1. Ta3W2Ru5 [P2/m]: DFT-PBE lattice constant a 6.964 Å, lattice constant b 2.999 Å, lattice constant c 7.546 Å, density 15.06 g/cm³, mean distance to the nearest neighbour 2.639 Å, β of the conventional cell 97.87 °
2. MoCrBi4 [No. 5]: DFT (LDA) (remark: doubtful: the run may have ended in a false, metastable or unconverged electronic or spin state) net moment 0.00 μB per atom
3. Hf4CN3 [No. 65], -3% uniaxial deformation along [100]: DFT-PBEsol volume 11.4 Å³ per atom
4. rock-salt PbSe, -0.8% equibiaxial strain in (001): DFT-PBE volume 29.5 Å³ per atom [lab value: unstrained PbSe (Fm-3m): volume 28.71 Å³/atom (diffraction)]
5. Nb2Mo5 [No. 69], uniaxially strained by +2% along [100], zero transverse strain: DFT-PBEsol mean distance to the nearest neighbour 2.720 Å, shortest distance from Mo to its first shell of neighbours 2.695 Å, longest distance from Mo to its first shell of neighbours 3.226 Å
6. ordered AlP0.5As0.5 [No. 31]: r²SCAN+rVV10 theoretical band gap 1.66 eV
7. ordered CrICl0.5Br1.5, 2D sheet: DFT-HSE06 net moment 0.75 μB per atom
8. BaPb3 [R-3m]: DFT-r2SCAN density of states within about 0.4 eV of the Fermi level 0.478 states/eV per atom
9. LiAg2Al [No. 123], +1.5% equibiaxial strain in (001): DFT-PBE lowest optical phonon at the zone centre (negative if imaginary) 78.98 cm⁻¹
10. LiAlS2 [No. 160]: LAK (remark: doubtful) hole mass (harmonic mean over directions) 0.974 m_e
11. Pt7NiGe4Si4 [No. 6]: SCAN density of states within about 0.4 eV of the Fermi level 0.272 states/eV per atom
12. In3Se2S, 2D sheet, biaxially strained in plane by +1%: PBEsol+D3(BJ) theoretical band gap 1.36 eV
13. cubic LaAlO3, -3% uniaxial deformation along [110]: r²SCAN+D3(BJ) (remark: doubtful) hole mass (harmonic mean over directions) 0.915 m_e
14. ordered Hf0.6Ti0.4N [No. 71]: DFT-PBE density of states within about 0.2 eV of the Fermi level 0.339 states/eV per atom
15. SrCo2ZrO6 [No. 123], under 12 GPa: AM05 theoretical band gap 0.00 eV
16. MgCoTi2O6 [R3], +3.6% uniaxial strain along [1-100], other dimensions held: rigid-ion Morse (force field) energy relative to the unstrained cell 12.65 meV/atom, uniaxial stress, positive in tension 10.22 GPa
17. Zn3S2Se [No. 21]: MACE-MPA-0+D3(BJ) (machine-learned potential) bulk modulus 77 GPa
18. ordered SnSe0.4Te0.6 [No. 166]: PET-OMat-S (machine-learned potential) (remark: without LO-TO splitting) top optical phonon 147 cm⁻¹
19. zinc-blende InP: PET-OMAD-S (machine-learned potential) bulk modulus 63 GPa [lab value: bulk modulus 71 GPa (cubic)]
20. GeSiO4 [C2221], +3% biaxial strain in the (001) plane: DFT-PBEsol volume 15.4 Å³ per atom
21. NaBrF [No. 139]: DFT (LDA) hole mass (harmonic mean over directions) 1.002 m_e
22. Li4GeO4 [P-1], +1% biaxial strain in the (001) plane: DFT-PBEsol volume 9.9 Å³ per atom [lab value: unstrained Li4GeO4 (Cmcm): volume 9.60 Å³/atom (diffraction)]
23. Cd4Zn2SSe5 [No. 156]: MACE-MPA-0 (machine-learned potential) energy of formation -0.65 eV per atom
24. TiSiC2 [No. 160], +2% uniaxial deformation along [0001]: DFT-PBE mean transverse strain -0.398 %
25. In4NP2Sb [No. 115], strained +2.25% in shear between [001] and [100]: DFT-r2SCAN energy relative to the unstrained cell 1.456 meV/atom, shear stress 0.835 GPa
26. Cd4SSeTe2 [Pm]: Stillinger-Weber (force field) volume 29.9 Å³ per atom
27. ordered Al0.5Ga0.5N [No. 156]: DFT-PBEsol theoretical smallest direct gap 2.730 eV
28. Si3Sb4 [P63/m], +3% uniaxial strain along [1-100], other dimensions held: DFT-PBEsol theoretical band gap 0.00 eV
29. Sc2InY2N5 [No. 166]: DFT-PBE theoretical band gap 0.57 eV
30. VCuCl2F [No. 12], under 3 GPa: DFT-PBEsol (remark: doubtful: it relaxed to a cell whose proportions differ from the given one's by over 8%) volume 16.0 Å³ per atom
31. CrZn3As2Cl2 [No. 35]: DFT-PBEsol longest distance from Cr to its first shell of neighbours 2.823 Å
32. ordered GaP0.5As0.5 [No. 6], ordered, space group Pm, 44% unlike pairs: DFT (LDA) energy relative to the Pm order with 56% unlike pairs 2.681 meV/atom